Simulation summary

- CuAu-ordered Ga₀.₅Al₀.₅As in P4̄m2, no. 115: HSE06+D3 magnetic moment 0.0 μB/atom
- AuCu3-type PrSn₃: r2SCAN+rVV10 (remark: 4f moments left out) magnetic moment 0.0 μB/atom
- Sr₇SnTa₃₂O₈₈ in P312, no. 149: r2SCAN magnetic moment 0.0 μB/atom
- Ga₂Te₃ in R3̄c, no. 167: r2SCAN+rVV10 magnetic moment 0.0 μB/atom
- Sr₆Nb₂O₁₁ in P1, no. 1: r2SCAN magnetic moment 0.0 μB/atom
- RhPd₅ in P3̄m1, no. 164: r2SCAN+rVV10 magnetic moment 0.5 μB/atom
- β-LiGaO₂: r2SCAN magnetic moment 0.0 μB/atom
- BaGeSi3O9 in Ama2: r2SCAN magnetic moment 0.0 μB/atom
- Li₃CuO₂ in Ibam, no. 72: r2SCAN magnetic moment 0.0 μB/atom
- Cu₇TlP₁₆ in P1, no. 1: r2SCAN magnetic moment 0.0 μB/atom
- tetragonal double perovskite Ba₂HoTaO₆: r2SCAN (remark: 4f moments left out) magnetic moment 0.0 μB/atom
- GdTiO3 in Pnma: r2SCAN+rVV10 magnetic moment 1.2 μB/atom [experiment: saturation moment per atom = 1.2 μB (single crystal, magnetometry)]